Mo3Ir [Pm-3n], Zn substituting for Ir, 1 in 8
functional: vdW-DF
remark: doubtful: it includes the strain energy of another functional's geometry
ΔE_sub: 0.36 eV

Ge2AlTaO6 [#146], nanosheet, 1 layer
functional: r2SCAN+rVV10
calculated band gap E_g: 3.18 eV

AuPd5As [#123]
functional: DFT-PBEsol
average DOS within approximately ±0.4 eV of the Fermi level: 0.543 states/eV per atom

Ga3Al2N3As2 [#5]
functional: r2SCAN+D3(BJ)
remark: doubtful: it includes the strain energy of another functional's geometry
formation energy from the elements: -0.58 eV/atom

Mo2V5 (100) surface [#12], 13.4 Å film
functional: DFT-HSE06
average DOS within approximately ±0.2 eV of the Fermi level: 0.725 states/eV per atom

alpha-AlAgO2
functional: DFT-HSE06
calculated largest energy gap near the Fermi level: 2.835 eV
calculated HOMO-LUMO gap: 2.835 eV
measured: optical gap 3.6 eV (powder, diffuse reflectance)

Pt5Ni4 [C2/m], (100) surface, 8.0 Å film
functional: DFT-PBEsol
vacuum work function: 4.99 eV

Ga5NP4 [#82]
functional: DFT-HSE06
mean atomic volume: 18.2 Å³ per atom

SrCaMgAsSb [Cmc21], (110) surface, 8.7 Å film
functional: vdW-DF3-opt2
VBM depth below vacuum: 3.38 eV

Al4IrRh [#123], Ru-for-Rh substitution (Ru_Rh), 1 in 4
functional: revTPSS
remark: doubtful: it includes the strain energy of another functional's geometry
ΔE_sub: 0.51 eV

RbCsSe6 [#1]
functional: evGW@r2SCAN
calculated band gap E_g: 2.89 eV

AuSrAs [#194], neutral As vacancy (V_As), 24-atom cell, from the pure elements
functional: MS-PBEl
remark: doubtful: it includes the strain energy of another functional's geometry
E_form: 2.58 eV